Computed values

DFT (PBEsol) predicts that HfSi2Ge3 (space group #156) has a formation energy of 0.25 eV/atom. PW91 predicts that Al2CdSe2Te2 (space group #5) ((001) in-plane biaxial strain of -1.5%) has a mean electron effective mass of 0.20 m_e. DFT (PBE) predicts that BaPbZr2O6 (space group Amm2) has a calculated band gap of 3.49 eV. DFT-LDA predicts that a 2D slab of BiSbSe3 (in-plane ε_xx = ε_yy = -2%) has a lowest optical phonon at the zone centre (negative if imaginary) of 50.04 cm⁻¹. DFT (PBEsol) predicts that NiFe (space group Imma) has a net magnetic moment of 1.61 μB/atom. Experiment gives Fe0.5Ni0.5 (alloy, Fm-3m) a saturation moment per atom of 1.65 μB (magnetisation). PBE+D3(BJ) gives CdCl2 (cadmium dichloride) (space group #164) a static dielectric constant of 7.1. AM05 predicts that PbInO2 (space group #123) has a volume of 16.2 Å³/atom. DFT (PBEsol) gives Pd2IrNiGe2 (space group P-6m2) a density of 12.14 g/cm³, a mean distance to the nearest neighbour of 2.489 Å, a lattice constant a of 4.160 Å, a lattice constant c of 5.560 Å and a mean distance from the Ir site to its 3 nearest neighbours of 2.402 Å. DFT-LDA gives YGa2N3 (space group C2/c) a mean electron effective mass of 0.17 m_e. vdW-DF-cx gives Sn2Co2CuAg3 (space group #115) a net magnetic moment of 0.18 μB/atom. r2SCAN meta-GGA gives HgZnS2 (space group P3m1) (at 3 GPa) a volume of 21.7 Å³/atom. DFT (PBE) predicts that Hf9Mn8Ni3 (space group I4/m) has a net magnetic moment of 0.35 μB/atom. PET-OMat-S (machine-learned potential) gives Sc4YN5 (space group #12) ((001) in-plane biaxial strain of -1%) an energy relative to the unstrained cell of 3.237 meV/atom and a mean in-plane stress, positive in tension of -4.290 GPa. DFT (PBEsol) predicts that Mg2SnO4 (magnesium orthostannate) (space group #227) (constrained to the Mg2GeO4 lattice) (remark: without LO-TO splitting) has a highest zone-center phonon frequency of 814 cm-1. DFT (PBE) predicts that Ti2Mn3Si (space group P63/mmc) has a net magnetic moment of 0.00 μB/atom. DFT (PBE) predicts that ordered Cd0.5Zn0.5MnSe2 (space group #6) ((100) in-plane biaxial strain of -1.5%) has a longest distance from Se to its first shell of neighbours of 2.645 Å and a strain normal to the (100) plane of 1.291 %. HSE06@PBE predicts that InGaSSe (space group R3m) (-1.5% uniaxial strain along [11-20]) has a calculated band gap of 1.70 eV. r2SCAN meta-GGA gives ordered Ge1.5Si1.5N4 (space group #146) (-3.6% (0001) biaxial strain, out-of-plane dimension fixed) a calculated band gap of 4.16 eV. PBE+U predicts that CrNi5O8 (space group #166) has a volume of 10.4 Å³/atom. r2SCAN meta-GGA gives Li2CaSiO4 (space group I-42m) a lattice constant a of 5.032 Å, a lattice constant c of 6.454 Å, a density of 2.967 g/cm³ and a mean distance to the nearest neighbour of 1.813 Å. Measurements on it find a = 5.047, c = 6.486 Å (diffraction). vdW-DF-cx gives ordered W0.5Mo0.5Se3 (space group #38) a density of states within about 0.2 eV of the Fermi level of 0.455 states/eV per atom. SevenNet-l3i5+D3(BJ) (machine-learned potential) predicts that Sn3S5Se (space group #156) has a bulk modulus of 35 GPa. DFT (PBEsol) gives InAg2 (space group #194) a formation energy of -0.03 eV/atom. DFT (PBEsol) predicts that PdCo2Fe3 (space group #123) has a calculated band gap of 0.00 eV.